Computed values

We ran LC-ωPBE on CaMg2Bi2 (P-3m1) (on the r2SCAN+rVV10 structure) and found that its calculated smallest direct gap is 4.80 eV.
Experiment gives Sb2Te3 (R-3m) a refractive index of 9 (trigonal). We ran r2SCAN+rVV10 with independent particles and HSE06's gap on rhombohedral Sb2Te3 (R-3m) (on the r2SCAN+rVV10 structure) (remark: at long wavelengths) and found that its index of refraction is 6.20 and its refractive index anisotropy (Δn) is 0.581.
Experiment gives Cr3Ga (Pm-3n) a volume of 12.58 Å³/atom (diffraction). When A15 Cr₃Ga is calculated with PET-OMat (a learned potential that was trained on PBE), at its own relaxed structure and not DFT's, the volume is 12 A^3/atom.
When CdSb-type ZnAs is calculated with optB88-vdW, the formation energy is -0.1 eV/atom.